formula  space group  method  result  measured
NaB$_2$CN  Pmc2$_1$  the RPA on the volume (on PBEsol's orbitals)  volume by the RPA 10.65 Å³ per atom  -
BaY2Se4  Cm  HSEsol  calculated band gap 2.2 eV  -
La$_2$CoRuO$_6$  P2$_1$/c  r2SCAN  density 7.16 g/cm³; energy above competing phases 0 meV/atom; cohesive energy 6.10 eV/atom  -
LaHf2TaO8  P2  r2SCAN  formation energy -3.6 eV/atom  -
triclinic AlFeBaSe4  P-1  r²SCAN+rVV10  density 4.66 g/cm³; energy above competing phases 57 meV/atom; cohesive energy 4.31 eV/atom  -
CsPb  C2/c  r2SCAN  volume 51 Å³/atom  -
Hg  I4/mcm  r2SCAN  calculated band gap 0.2 eV  Hg (solid, R-3m): band gap 0 eV (a metal, no gap)
Li6Zr2O7  C2/c  r2SCAN  volume 10 Å³/atom  volume 10.46 Å³/atom (diffraction)
IrO$_2$F$_2$  Cc  r2SCAN  net magnetic moment 0.0 μB/atom  -
diiron trioxide  Pbcn  PBE  volume 16 Å³/atom  Fe2O3 (R-3c): volume 10.06 Å³/atom (diffraction)
LiAg$_3$Ru$_2$O$_6$  C2/m  PBE  density 6.85 g/cm³; energy above competing phases 22 meV/atom; cohesive energy 4.25 eV/atom; states at Fermi level 0.24 per eV per atom  -
Mn$_3$Ni$_4$Al  Im$\bar{3}$m  r2SCAN  density 7.20 g/cm³; cohesive energy 4.36 eV/atom; states at Fermi level 0.562 per eV per atom  -